Calculated properties

Within GGA-PBEsol, rock-salt yttrium nitride (001) (d_slab = 7.3 Å) is found to have an E_vac − E_VBM of 3.22 eV.
Experiment gives ZnO (P63mc) an electron affinity of 4.35 eV (approximate). Within GGA-PBEsol, a (110) slab of cubic zinc oxide (ZnO) (space group F-43m) (d_slab = 4.8 Å) is found to have an EA of 4.41 eV.
In the lab, CdO (Fm-3m) shows a Debye temperature of 255 K (NaCl structure, diffraction, divalent-ion scattering factors, X-ray Debye-Waller factors). Within SevenNet-l3i5 (machine-learned potential), CdO (space group Fm-3m) is found to have a longitudinal wave velocity of the polycrystalline aggregate of 4.859 km s⁻¹, a transverse acoustic velocity vT in polycrystalline form of 2.328 km s⁻¹ and an elastic-constant Debye temperature TD of 325.7 K.
A zinc substitutional on aluminum (ZnAl) (site 2 of 2) in orthorhombic Al2InN3 (space group Cmc21) (sublattice concentration 1/8) was studied in GGA-PBEsol (remark: doubtful: it relaxed to a cell whose proportions differ from the given one's by over 8%), where its calculated widest band gap in the vicinity of the Fermi level equals 1.503 eV and its calculated E_LUMO − E_HOMO equals 0.000 eV.
Within GGA-PBE, InAlPBi (space group Pmm2) is found to have a calculated VBM–CBM gap of 0.00 eV.
cubic PtTiSi (110) (space group F-43m) (d_slab = 6.3 Å) was studied in PET-OMAD-S (machine-learned potential), where its surface energy per unit area equals 2.17 J m⁻².
orthorhombic ordered In0.8Ga0.2P0.4As0.6 (100) (space group Imm2) (d_slab = 8.5 Å) was studied in PET-MAD-S 1.6 (machine-learned potential), where its surface energy per unit area equals 0.63 J m⁻².
MnP-type iridium monosilicide (space group Pnma) was studied in DFT-LDA, where its near-Fermi-level density of states (DOS, window half-width ≈ 0.4 eV) equals 0.370 states/eV per atom.
Within HSE06@PBE, a (0001) film of SiO2 (about 7 Å thick, with Se for the outermost O) is found to have a calculated VBM–CBM gap of 3.48 eV.
monoclinic ordered In0.5Ga0.5ScO3 (space group Cm) was studied in GGA-PBEsol, where its mean nearest-neighbour (NN) distance of scandium for a coordination number of 4 equals 2.055 angstrom.
Within DFT-LDA, C substituting for B in Sc3BIn (space group R-3m) (1 in 7) (remark: doubtful: it includes the strain energy of another functional's geometry) is found to have an energy of substitution of -1.58 eV.
hexagonal Li2NaSb (space group P63mc) was studied in r²SCAN, where its highest Gamma-point phonon wavenumber of the calculated cell equals 350.1 cm^-1.
Within GGA-PBE, rhombohedral InTl (10-10) (space group R-3m) (d_slab = 6.0 Å) is found to have a surface energy per unit area of 0.25 J m⁻².
Experiment gives unstrained Cd0.5Zn0.5Se (alloy, F-43m) a band gap of 2.1 eV (experimental value quoted from Adachi's 2009 compilation). rhombohedral ordered Cd0.5Zn0.5Se (space group R3m) ((0001) biaxial strain ε = +2% (a {111} plane of the underlying cubic structure)) was studied in PBE+D3, where its calculated widest band gap in the vicinity of the Fermi level equals 0.749 eV and its calculated E_LUMO − E_HOMO equals 0.749 eV.
A neutral tellurium vacancy defect (VTe) in a sheet of GeCrTe3 (30-atom supercell) was studied in HSE, where its total spin moment per cell equals 18 Bohr magnetons and its maximum local spin moment equals 3.654 Bohr magnetons.
D03-ordered CoFe3 was studied in WC, where its near-Fermi-level density of states (DOS, window half-width ≈ 0.4 eV) equals 0.704 states/eV per atom, its spin polarization around the Fermi energy equals -2.08 % and its maximum local spin moment equals 2.622 Bohr magnetons.
A neutral Ba vacancy in Ba2OS (space group R-3m) (28-atom cell) was studied in GGA-PBEsol, where its total spin moment per cell equals 1.964 Bohr magnetons and its maximum local spin moment equals 0.183 Bohr magnetons.
A film with its surfaces parallel to the (001) planes of indium (In) (around 13 angstroms thick, outermost indium swapped out for tungsten) was studied in GGA-PBE (remark: doubtful), where its near-Fermi-level density of states (DOS, window half-width ≈ 0.2 eV) equals 0.872 states/eV per atom.
Within GGA-PBEsol, trigonal ordered Ga0.5Al0.5As0.5Sb0.5 (space group P3m1) (biaxially strained by -2% in the ordered crystal's own (0001) plane) is found to have a calculated widest band gap in the vicinity of the Fermi level of 0.384 eV and a calculated E_LUMO − E_HOMO of 0.384 eV.
A neutral Rb vacancy in vacancy-ordered double perovskite Rb2WCl6 (space group Fm-3m) (36-atom cell) was studied in r²SCAN (remark: doubtful), where its near-Fermi-level density of states (DOS, window half-width ≈ 0.4 eV) equals 0.755 states/eV per atom.
cubic AlCoNi (110) (space group F-43m) (d_slab = 9.7 Å) was studied in MACE-MPA-0 (machine-learned potential), where its surface energy per unit area equals 1.45 J m⁻².
A (11-20) slab of rhombohedral yttrium orthoaluminate (YAlO3) (space group R-3c) (d_slab = 10.5 Å) was studied in DFT-LDA, where its calculated VBM–CBM gap equals 4.08 eV.
A film with its surfaces parallel to the (100) planes of AlCuCo (around 7 angstroms thick, outermost aluminum swapped out for titanium) was studied in vdW-DF, where its net spin moment equals 0.13 Bohr magnetons per atom.
Within DFT-LDA, a 2D sheet of CdI2-type magnesium iodide (space group P-3m1) (2-layer slab) is found to have a calculated min. direct gap of 3.867 eV.
A neutral aluminum antisite on the gallium site (AlGa) (next to 3 As and 1 P) in trigonal AlGa2P2As (space group P3m1) (pure-element reservoirs, 24-atom supercell) was studied in PET-OMAD-S+D3(BJ) (machine-learned potential), where its ΔEf equals -0.17 eV.
A selenium substitutional on phosphorus (SeP) in tetragonal tungsten phosphide (WP) (space group I41md) (sublattice concentration 1/18) was studied in GGA-PBE, where its near-Fermi-level density of states (DOS, window half-width ≈ 0.4 eV) equals 0.510 states/eV per atom.
orthorhombic FeSbAs (space group Pmn21) was studied in GGA-PBEsol, where its E_form equals -0.20 eV per atom.
Within r²SCAN, the (110) surface of InAlGaAs3 (space group C2221) (5.5 Å film) is found to have an EA of 4.12 eV.
A neutral germanium vacancy defect (VGe) (next to 2 Ge and 2 Si) in monoclinic ordered Si0.5Ge0.5 (space group Cm) (30-atom supercell) was studied in GGA-PBEsol, where its mean outward NN displacement Δr around the defect equals -0.347 angstrom and its maximum atomic displacement in the host lattice equals 0.506 angstrom.
In the lab, CdSe (wurtzite, P63mc) shows an electron affinity of 4.95 eV (300 K). Within HSE06@PBE, cubic cadmium selenide (110) (space group F-43m) (d_slab = 8.6 Å) is found to have an EA of 4.06 eV.
Within r²SCAN, tetragonal AlCu2Co (space group P4mm) is found to have a near-Fermi-level density of states (DOS, window half-width ≈ 0.4 eV) of 0.520 states/eV per atom, a spin polarization around the Fermi energy of -30.02 % and a maximum local spin moment of 0.945 Bohr magnetons.
A bismuth substitutional on antimony (BiSb) in tetragonal La2Sb (space group I4/mmm) (sublattice concentration 1/10) was studied in DFT-LDA (remark: doubtful: it includes the strain energy of another functional's geometry), where its energy of substitution equals 0.39 eV.